DFT results

InAlPAs [P3m1] (+1.5% uniaxial strain along [11-20]) was studied in PBE (remark: without LO-TO splitting), where its highest zone-center phonon frequency equals 361 cm-1.
Within LDA, cubic Pb₄C₃Ge [P4̄3m, no. 215] (remark: without LO-TO splitting) is found to have a highest zone-center phonon frequency of 499 cm-1.
Within PET-OMat-S (machine-learned potential), D019 MgCd₃ (remark: without LO-TO splitting) is found to have a highest zone-center phonon frequency of 184 cm-1.
cubic BP [F4̄3m, no. 216] (in the unit cell of BAs) was studied in PBE (remark: without LO-TO splitting), where its highest zone-center phonon frequency equals 669 cm-1. As measured, unstrained BP (zinc blende, F-43m) has a highest zone-centre phonon of 794 cm⁻¹ (300 K, Raman scattering).
Pb5C3Ge2 [Imm2] was studied in PET-OMat-S (machine-learned potential) (remark: without LO-TO splitting), where its highest zone-center phonon frequency equals 460 cm-1.
Within MACE-MPA-0 (machine-learned potential), rock-salt SnSe [Fm-3m] (remark: without LO-TO splitting) is found to have a highest zone-center phonon frequency of 38 cm-1.
tetragonal RbN₂ [I4/mmm, no. 139] (biaxially strained by +0.75% in the (100) plane) was studied in r²SCAN (remark: without LO-TO splitting), where its highest zone-center phonon frequency equals 1999 cm-1.
Within LDA, hexagonal B₂NP [P6̄m2, no. 187] (remark: without LO-TO splitting) is found to have a highest zone-center phonon frequency of 1378 cm-1.
tetragonal ZnSn₃O₄ [P4/mmm, no. 123] was studied in MACE-MPA-0 (machine-learned potential) (remark: without LO-TO splitting), where its highest zone-center phonon frequency equals 532 cm-1.
Within PET-OMAD-S (machine-learned potential), monoclinic ZrTi₃Si₃Ge [Pm, no. 6] (remark: without LO-TO splitting) is found to have a highest zone-center phonon frequency of 437 cm-1.
Within PBEsol, tetragonal Cd₂SSe [P4̄m2, no. 115] (remark: without LO-TO splitting) is found to have a highest zone-center phonon frequency of 251 cm-1.
Within r²SCAN, cubic ThO₂ [Fm3̄m, no. 225] (remark: without LO-TO splitting) is found to have a highest zone-center phonon frequency of 451 cm-1. In the lab, it shows a highest zone-centre phonon of 465.7 cm⁻¹ (Raman).
cubic SrTiO₃ [Pm3̄m, no. 221] (-4.5% [111] uniaxial strain) was studied in LDA (remark: without LO-TO splitting), where its highest zone-center phonon frequency equals 601 cm-1. Experiment gives unstrained SrTiO3 (cubic perovskite, Pm-3m) a highest zone-centre phonon of 546.1 cm⁻¹ (single crystal, 300 K, FTIR reflectivity).
Within PBEsol, B20 RuSi (biaxially strained by -0.75% in the (001) plane) (remark: without LO-TO splitting) is found to have a highest zone-center phonon frequency of 450 cm-1.
Within PET-OMat-S (machine-learned potential), hexagonal HfZr₂N₃ [P6₃/mmc, no. 194] (remark: without LO-TO splitting) is found to have a highest zone-center phonon frequency of 623 cm-1.
Within PBE+D3(BJ), Ga4SeS3 [P3m1] (-1.6% biaxial strain in the (0001) plane) (remark: without LO-TO splitting) is found to have a highest zone-center phonon frequency of 360 cm-1.
trigonal Co₂IrSi₆ [P3̄m1, no. 164] was studied in PET-OMat-S (machine-learned potential) (remark: without LO-TO splitting), where its highest zone-center phonon frequency equals 360 cm-1.
A two-dimensional (2D) nanosheet of WO₂ was studied in PET-OMAD-S (machine-learned potential) (remark: without LO-TO splitting), where its highest zone-center phonon frequency equals 702 cm-1.
orthorhombic Pb₂SSe [Pmmn, no. 59] was studied in PBEsol (remark: without LO-TO splitting), where its highest zone-center phonon frequency equals 191 cm-1.
tetragonal WGeSi [I4mm, no. 107] (biaxially strained by +1.5% in the (001) plane, cell otherwise fixed) was studied in PBE (remark: without LO-TO splitting), where its highest zone-center phonon frequency equals 350 cm-1.
LiBrF [I4/mmm] was studied in SevenNet-l3i5 (machine-learned potential) (remark: doubtful: it relaxed to a cell whose proportions differ from the given one's by over 8%; without LO-TO splitting), where its highest zone-center phonon frequency equals 446 cm-1.
orthorhombic BAl₃N₄ [Pmm2, no. 25] was studied in PET-MAD-S 1.6 (machine-learned potential) (remark: without LO-TO splitting), where its highest zone-center phonon frequency equals 924 cm-1.
Within LDA, monoclinic AgInCl₄ [C2/m, no. 12] (biaxially strained by -0.75% in the (100) plane) (remark: without LO-TO splitting) is found to have a highest zone-center phonon frequency of 294 cm-1.
trigonal ScAlN₂ [P3m1, no. 156] was studied in PBE (remark: without LO-TO splitting), where its highest zone-center phonon frequency equals 656 cm-1.